Computed values

| Formula | Symmetry | System | Method | Remark | Ionization potential (IP) [eV] | experiment |
|---|---|---|---|---|---|---|
| SnS$_{2}$ | I$\bar{4}$2d, tetragonal | (110) surface plane, 9.5 Å slab | HSEsol | - | 6.95 | SnS2 (P-3m1): ionisation energy 6.44 eV (single crystal, 300 K, slight surface contamination, possible band bending, XPS) |
| In2TeSe | - | sheet | r2SCAN meta-GGA | doubtful | 5.83 | - |
| rutile SnO$_{2}$ | - | (110) surface plane, 10.1 Å slab | DFT-LDA | - | 7.47 | SnO2 (rutile, P42/mnm): ionisation energy 8.5 eV |
| Cd2MnS3 | Imm2 | (010) surface, 18.1 Å film | DFT (PBE) | - | 5.15 | - |
| Pb$_{3}$SeTe$_{2}$ | I4/mmm, tetragonal | (110) surface plane, 6.3 Å slab | PBE0@PBE | - | 4.93 | - |
| PtS$_{2}$ | P$\bar{3}$m1, trigonal | two-dimensional structure, 2-layer-thick film | DFT-LDA | - | 5.70 | - |
| Al$_{5}$GaN$_{6}$ | - | thin (10$\bar{1}$0)-oriented layer, ~9 Å thick ({11-20} of the parent hexagonal lattice) | DFT (PBEsol) | - | 5.89 | - |
| ordered Mg$_{0.5}$Cd$_{0.5}$O | P4/mmm, tetragonal | (110) surface plane, 9.2 Å slab | DFT (PBE) | - | 4.29 | - |
| rock-salt ScN | - | (001) surface plane, 4.5 Å slab | DFT (PBE) | - | 3.02 | - |
| YScAlN$_{3}$ | P3m1, trigonal | (11$\bar{2}$0) surface plane, 9.5 Å slab | DFT (PBEsol) | - | 3.21 | - |
| SnSiGe2 | I-42d | (110) surface, 6.3 Å film, hydrogen-capped | HSE06@PBE | - | 5.05 | - |
| CdSe | - | thin (110)-oriented layer, approximately 9 Å thick | PW91 | - | 5.68 | - |
| wurtzite CdTe | P63mc | (11-20) surface, 7.0 Å film | revPBE+D3(BJ) | - | 5.07 | CdTe (phase not stated): ionisation energy 5.78 eV (photothreshold) |
| ordered GeS$_{0.5}$Se$_{0.5}$ | - | two-dimensional structure | HSE06 hybrid DFT | - | 4.57 | - |
| Bi$_{2}$O$_{2}$S | I4/mmm, tetragonal | (101) surface plane, 11.1 Å slab | DFT (PBEsol) | - | 4.87 | - |
| SnC | P6$_{3}$mc, hexagonal | (10$\bar{1}$0) surface plane, 12.3 Å slab, dangling bonds saturated with H | HSEsol | - | 5.00 | - |
| GeSiO4 | P21/c | (010) surface, 6.5 Å film | DFT (PBEsol) | - | 8.53 | - |
| rock-salt BaO | Fm$\bar{3}$m, cubic | (001) surface plane, 8.4 Å slab | RPBE | - | 3.01 | BaO (Fm-3m): ionisation energy 5 eV (photoemission threshold) |
| In4GaAs4Sb | R3m | (11-20) surface, 4.3 Å film | LAK | - | 5.21 | - |
| HfVSi$_{4}$ | Amm2, orthorhombic | (010) surface plane, 7.1 Å slab | DFT-LDA | - | 4.78 | - |
| ordered Mg$_{0.4}$Zn$_{0.6}$Te | Imm2, orthorhombic | (100) surface plane, 4.4 Å slab | DFT (PBEsol) | - | 5.58 | - |
| PbSnSeTe | R3m, rhombohedral | (11$\bar{2}$0) surface plane, 8.9 Å slab | LAK | - | 4.73 | - |
| Al$_{2}$O$_{3}$ | R3m, rhombohedral | (11$\bar{2}$0) surface plane, 9.0 Å slab | SCAN | - | 6.98 | - |
| H$_{2}$CdO$_{2}$ | - | neutral O vacancy defect in a sheet, 35-atom supercell | r2SCAN meta-GGA | doubtful | 4.47 | - |